PBE gives fergusonite samarium orthoniobate a lattice constant a of 7.338 Å, a lattice constant b of 11.347 Å, a lattice constant c of 5.224 Å and a cell angle β of 132.70 degrees. Experimentally, it has b = 11.18 Å (powder XRD, on the paper's own axes).
RPBE gives A15 trivanadium silicide a lattice constant a of 4.734 Å. When it is measured, a = 4.719 Å (cubic, single crystal, 80 K, plastically deformed under 10%, 24.9 at% Si, Kossel X-ray diffraction).
vdW-DF2 predicts that Li2Pt3B (P4332) has a lattice constant a of 7.018 Å. Measurements on Li2Pt3B (P4332) find a = 6.755 Å.
PBE gives bismuth tellurium chloride (BiTeCl) (P63mc, No. 186) a lattice constant a of 4.306 Å and a lattice constant c of 13.978 Å. In experiments on it, a = 4.245, c = 12.399 Å (hexagonal layered low-pressure phase, single crystal, single-crystal XRD).
r²SCAN+rVV10 predicts that CaCuP2O7 (P21/c, No. 14) has a lattice constant a of 5.204 Å, a lattice constant b of 7.998 Å, a lattice constant c of 13.184 Å and a cell angle β of 112.08 degrees.
PBEsol predicts that Na2ZnGe2S6 (Cc) has a lattice constant a of 7.287 Å, a lattice constant b of 12.312 Å, a lattice constant c of 11.449 Å and a cell angle β of 100.85 degrees.
BLYP gives cubic Laves phase LaPt2 a lattice constant a of 8.028 Å. In the lab, it shows a = 7.776 Å (C15).
vdW-DF3-opt2 gives HoRh2 (Fd-3m) a lattice constant a of 7.454 Å. In the lab, HoRh2 (Fd-3m) shows a = 7.426 Å (C15 Cu2Mg type).
HSE06 predicts that BaCuTeF (P4/nmm, No. 129) has a lattice constant a of 4.426 Å and a lattice constant c of 9.505 Å. In the lab, it shows a = 4.43, c = 9.371 Å (cell quoted from ICSD entry 245624).
r²SCANh predicts that Y2Fe14B (P42/mnm, No. 136) has a lattice constant a of 8.793 Å and a lattice constant c of 12.122 Å. In experiments on it, a = 8.77, c = 12.04 Å (tetragonal R2Fe14B).
PBEsol predicts that V2CAs MAX phase has a lattice constant a of 3.070 Å and a lattice constant c of 11.292 Å. When it is measured, a = 3.11, c = 11.3 Å (MAX phase).
SCAN predicts that α-strontium metatantalate has a lattice constant a of 11.006 Å, a lattice constant b of 7.606 Å and a lattice constant c of 5.602 Å. In the lab, it shows a = 11.013, b = 7.632, c = 5.621 Å (diffraction, on the paper's own axes).